## Ca₆PSbCl₆ in P4/mmm, #123
LDA results
theoretical direct band gap: 1.627 eV

## SbGa₃Al₂N₆ in P3m1, #156
PET-OMAD-S (machine-learned potential) results
E_form: -0.63 eV/atom

## KLiTa₂O₆ in R32, #155
SevenNet-l3i5 (machine-learned potential) results
E_form: -2.62 eV/atom

## PbTiO₂S in P4mm, #99
AM05 results
average volume per atom: 16.7 A^3/atom

## CoCuPt in P6₃/mmc, #194, fixed CoCuIn cell
PBEsol results
average nearest-neighbor distance ⟨dNN⟩: 2.525 Å
average Pt-site bond length (11 nearest neighbors): 2.682 Å

## delta-WN in P-6m2
LDA results
B0: 425 GPa
measured: bulk modulus = 342 GPa (powder, hydrostatic volume compression)

## La₂ScFeO₆ in P4/mmm, #123, fixed La₂ScAlO₆ cell
PBEsol results
net magnetic moment μ: 0.23 μB/atom

## Cu₄Co₃Ni in P4/mmm, #123
MACE-MPA-0 (machine-learned potential) results
lowest ω_opt(Γ) (< 0 if imaginary): 74.86 cm-1

## Fe3Ge2 in P-6m2
LDA results
mean density of states in a window of roughly ±0.2 eV centred on EF: 0.971 states/eV per atom
spin polarisation in the vicinity of the Fermi level: -33.97 %
maximum spin magnetic moment on a single atom: 1.768 Bohr magnetons
GH: 81.58 GPa
Hill-averaged Young's modulus: 212.0 GPa
C11: 291.6 GPa

## AlB₃N₄ in P6̄m2, #187, at a pressure of 4 GPa
PBE+D3(BJ) results
average volume per atom: 9.4 A^3/atom

## KTaO₃ (potassium tantalate) in Pm3̄m, #221
PBEsol results
theoretical direct band gap: 2.704 eV
measured: smallest direct gap = 4.15 eV (295 K, spectroscopic ellipsometry)

## Heusler TiCo₂Mn
SevenNet-0 (machine-learned potential) results
average volume per atom: 12.5 A^3/atom

## InAlSe₃ in C2/m, #12, +1.5% strain applied along the [100] axis
PBEsol results
average volume per atom: 24.1 A^3/atom

## H₄MgCdO₄, 2D sheet
r2SCAN results
conduction-band effective mass: 0.55 m_0

## Ga2Al3P5 in I-4m2, at 3 GPa
PBE results
ε(0): 11.1

## face-centered cubic copper
LDA results
mean density of states in a window of roughly ±0.2 eV centred on EF: 0.286 states/eV per atom
⟨vF⟩: 11.21 10⁵ m/s
GH: 63.07 GPa
Hill-averaged Young's modulus: 170.1 GPa
C11: 229.8 GPa
C12: 165.1 GPa
measured: shear modulus = 47 GPa (298 K), Young's modulus = 117 GPa (hard temper), C11 = 170 GPa (single crystal, 300 K, ultrasonic pulse-echo), C12 = 121 GPa (single crystal, 300 K)

## TiTaSi₄ in C2/m, #12
PBE results
mean density of states in a window of roughly ±0.4 eV centred on EF: 0.406 states/eV per atom

## Ti2ZrMoC4 in P2/m
r2SCAN results
E_form: -0.77 eV/atom

## WSTe in P63mc
SCAN results
remark: doubtful: it includes the strain energy of another functional's geometry
E_form: -0.38 eV/atom

## Ag₂Se (silver selenide) in Fm3̄m, #225
LDA results
D_calc: 8.148 g cm⁻³
average nearest-neighbor distance ⟨dNN⟩: 2.692 Å
lattice parameter along the a axis: 6.216 Å
average Ag-site bond length (4 nearest neighbors): 2.692 Å
measured: Ag2Se (orthorhombic, P212121): density = 8.2 g/cm³

## Sn₃SiO₈ in Cmmm, #65, +3% strain applied along the [001] axis
GLLB-SC results
theoretical electronic band gap: 2.73 eV

## Ta₂S₅ in C2/m, #12, at a pressure of 1 GPa
PET-OMAD-S (machine-learned potential) results
average volume per atom: 23.5 A^3/atom

## Ta3Si3C4Ge2 in P3m1, at 20 GPa
RPBE results
mean density of states in a window of roughly ±0.4 eV centred on EF: 0.366 states/eV per atom

## 18R-ZnS in R3m, -0.5% uniaxial strain along [0001]
PBEsol results
conduction-band effective mass: 0.17 m_0
measured: unstrained ZnS (phase not stated): electron mass = 0.28 m_e (at Γ)

## ScBiSe₂Te in R3m, #160
LDA results
remark: without LO-TO splitting
highest phonon wavenumber at q = 0 (without LO–TO splitting): 248 cm-1

## Sn₂SeTe in Cm, #8, +0.75% strain applied along the [001] axis
PBEsol results
average volume per atom: 28.7 A^3/atom

## Sc₄YInN₆ in Pm, #6
LDA results
remark: doubtful: it includes the strain energy of another functional's geometry
E_form: -1.84 eV/atom

## Ba6SnSiO10 in I-42m
HSE06@PBE results
theoretical electronic band gap: 3.47 eV

## Ti₂InC in P6₃/mmc, #194, under uniaxial strain of +2.25% in the [112̄0] direction, other dimensions fixed
PBE results
mean density of states in a window of roughly ±0.2 eV centred on EF: 0.315 states/eV per atom
strain energy: 6.579 meV per atom
uniaxial stress (+ tensile, − compressive): 5.989 GPa

## HfNbN2 in C2/m
r2SCAN results
mean density of states in a window of roughly ±0.2 eV centred on EF: 0.206 states/eV per atom

## L12 Ni₃Ge
revPBE results
⟨vF⟩: 1.579 10⁵ m/s

## Bi₂TiAlO₆ in I4/m, #87
PBE results
remark: doubtful
mean density of states in a window of roughly ±0.2 eV centred on EF: 0.327 states/eV per atom